Calculated properties

Calculations on Sc₄CSeS₂ (P2/m) with DFT-PBEsol yield a mean atomic volume of 16.6 Å³/atom.
With DFT-HSE06, we obtain for Ti₄CAs₂N (P-3m1) a calculated bandgap energy of 0.00 eV.
With HISS, we obtain for ScNbW4 (F-43m) (on the lattice of ScZrW4) an electronic DOS in a window of about ±0.2 eV centered on the Fermi energy of 0.261 states/eV per atom.
With DFT-r2SCAN, we obtain for Cd₃PI₃ (Pm) (remark: without LO-TO splitting) a highest phonon wavenumber at q = 0 (without LO–TO splitting) of 338 cm^-1.
With SCAN+rVV10, we obtain for CdSrO₂ (P3₁21) a formation energy from the elements of -2.07 eV/atom.
Calculations on Sn₃C₂Ge (Cm) with DFT-HSE06 yield an electronic DOS in a window of about ±0.4 eV centered on the Fermi energy of 0.034 states/eV per atom.
With DFT-PBEsol, we obtain for TaAs (I4₁md) (+1.5% shear deformation between [001] and [110]) (remark: without LO-TO splitting) a highest phonon wavenumber at q = 0 (without LO–TO splitting) of 260 cm^-1. In experiments on unstrained TaAs (non-centrosymmetric body-centred tetragonal, I41md), the highest zone-centre phonon is 260.9 cm⁻¹ (single crystal, 300 K, polarized Raman scattering).
Calculations on CdTe (R3m) with DFT-r2SCAN yield a calculated minimum vertical band gap of 1.186 eV. Experimentally, CdTe (F-43m) has a band gap of 1.44 eV (298 K).
Calculations on RhV (Cmmm) with DFT-PBEsol (remark: without LO-TO splitting) yield a highest phonon wavenumber at q = 0 (without LO–TO splitting) of 310 cm^-1.
Calculations on Heusler InCu₂Sc (Fm-3m) with DFT-r2SCAN yield a mean atomic volume of 16.1 Å³/atom. As measured, it has a volume of 16.09 Å³/atom (diffraction).
Calculations on Ag₂B₂TeSe₃ (C2) with optB88-vdW (remark: doubtful: it includes the strain energy of another functional's geometry) yield a formation energy from the elements of 0.02 eV/atom.
Calculations on Na₂BrI (R-3m) with BEEF-vdW yield a wavenumber of the lowest-lying optical phonon at the Brillouin zone centre (negative if imaginary) of 58.61 cm^-1.
Calculations on AlAg₄ (Immm) with DFT-PBEsol yield a wavenumber of the lowest-lying optical phonon at the Brillouin zone centre (negative if imaginary) of 61.32 cm^-1.
Calculations on Zn₆Ni₃RhCo₂ (Immm) with DFT-r2SCAN yield a unit-cell edge length a of 4.053 Å, a b lattice parameter of 5.743 Å, a unit cell dimension c of 12.16 Å, a crystal density of 9.258 g cm⁻³ and a mean NN distance of 2.454 Å.
Calculations on SrCl₂ (P-3m1) with DFT (LDA) yield a mean atomic volume of 28.9 Å³/atom. Experiment gives SrCl2 (Fm-3m) a volume of 28.30 Å³/atom (diffraction).
With HSEsol, we obtain for CuSnSb (P3m1) a mean atomic volume of 22.5 Å³/atom.
With DFT-HSE06, we obtain for VWC₂ (P-6) a formation energy from the elements of 0.01 eV/atom.
Calculations on Cu₄LiNa₃S₄ (C2/m) with DFT-PBEsol yield a hole effective mass mh* harmonically averaged over directions of 0.206 m_0, a Hill-averaged shear modulus GH of 25.50 GPa, a VRH-averaged elastic modulus E of 66.00 GPa, a highest zone-center phonon frequency of the computed cell of 351.5 cm^-1, a ΔH_mix relative to NaCuS (P63/mmc) and LiCuS (P63/mmc) of 9.055 meV atom⁻¹ and a ν_VRH of 0.294.
Calculations on LuSBr (Pmmn) with DFT-HSE06 yield a calculated bandgap energy of 3.84 eV.
Calculations on Al4Sb3As (Pm-3m) with DFT-r2SCAN yield a mean atomic volume of 22.2 Å³/atom.
Calculations on V2Ru (P-3m1) with PET-OMat-S (machine-learned potential) yield a B0 of 226 GPa.
Calculations on Ti6WO12 (R-3) with r2SCAN+D3(BJ) yield a formation energy from the elements of -3.01 eV/atom.
Calculations on Ag₃CuTi₂ (P-6m2) ((11-20) in-plane biaxial strain of +0.75%) with DFT-r2SCAN yield an out-of-plane strain normal to (11-20) of -0.643 %.
Calculations on lime (CaO) with HSEsol yield a calculated minimum vertical band gap of 5.629 eV. In the lab, it shows a smallest direct gap of 6.88 eV (NaCl type, single crystal, 2 K, direct gap at X point).
With DFT-PBEsol, we obtain for GaAl5P6 (C222) an isotropic aggregate VS of 4.207 km/s and a θD from elastic constants of 510.1 K.
With DFT-HSE06, we obtain for ilmenite TiNiO₃ (R-3) (-1.5% uniaxial deformation along [0001]) (remark: not the ground state) a mean lateral strain ε_lat of 0.343 %.
With DFT-r2SCAN, we obtain for SnHfO₄ (P2/c) a Hill-averaged shear modulus GH of 52.57 GPa, a VRH-averaged elastic modulus E of 143.9 GPa, a ν_VRH of 0.368, an isotropic aggregate VP of 5.901 km/s and an isotropic aggregate VS of 2.693 km/s.
With DFT (LDA), we obtain for Sn2GeSi (P3m1) an electronic DOS in a window of about ±0.2 eV centered on the Fermi energy of 0.169 states/eV per atom.
Calculations on MgTe (F-43m) (uniaxial ε_[110] = +2%, ε⊥ = 0) with PET-OMAD-S (machine-learned potential) yield a total energy per atom referenced to zero strain of 2.285 meV atom⁻¹ and an axial stress under uniaxial loading (tensile positive) of 1.025 GPa.
With rVV10, we obtain for TaBrCl (P3m1) (remark: doubtful: the cells may be in different spin or electronic states, so their differences needn't come from the stated change) a formation energy from the elements of -0.80 eV/atom.
Calculations on Heusler AlCu₂Ti (+2% biaxial (110) strain at constant perpendicular cell length) with r2SCAN-L yield a calculated bandgap energy of 0.00 eV.
Calculations on AlGa₂In₂As₅ (I-4m2) with r2SCANh+SOC yield a calculated minimum vertical band gap of 1.151 eV.